Calculated properties

[WC] Ge2 La1 Mg2 in P-3m1, #164 (remark: doubtful: it includes the strain energy of another functional's geometry): formation enthalpy = -0.51 eV per atom
[PET-OMAD-S (machine-learned potential)] chalcopyrite CuAlTe2: formation enthalpy = -0.28 eV per atom
[PBEsol] C1 Mo1 Si1 W1 in P3m1, #156: formation enthalpy = -0.12 eV per atom
[PET-OMAD-S (machine-learned potential)] Ge2 Ta1 Zr1 in R-3m, #166: formation enthalpy = -0.45 eV per atom
[PBEsol] D019 Ni3Sn: formation enthalpy = -0.22 eV per atom; vs experiment: formation enthalpy = -97.3 kJ/mol (298 K)
[PBE] B1 CaS: formation enthalpy = -2.15 eV per atom; vs experiment: formation enthalpy = -460.2 kJ/mol, or -2.385 eV/atom (rocksalt, 298 K)
[PET-OMat-S (machine-learned potential)] Ag1 Al2 Cu1 in P4/mmm, #123: formation enthalpy = -0.06 eV per atom
[r2SCAN] Al1 Cu2 Ru1 in F-43m, #216: formation enthalpy = -0.18 eV per atom
[r2SCAN] TiRu2Al in P4/mmm: formation enthalpy = -0.83 eV per atom
[PET-OMAD-S (machine-learned potential)] Al2 As2 Ga1 P1 in Cm, #8: formation enthalpy = -0.43 eV per atom
[PBE] TiMoC in I41md: formation enthalpy = -0.43 eV per atom
[RPBE] Si1 Sr1 in Cmcm, #63: formation enthalpy = -0.54 eV per atom; vs experiment: formation enthalpy = -103.4 kJ/mol (powder, 298 K, Knudsen effusion mass spectrometry and weight loss)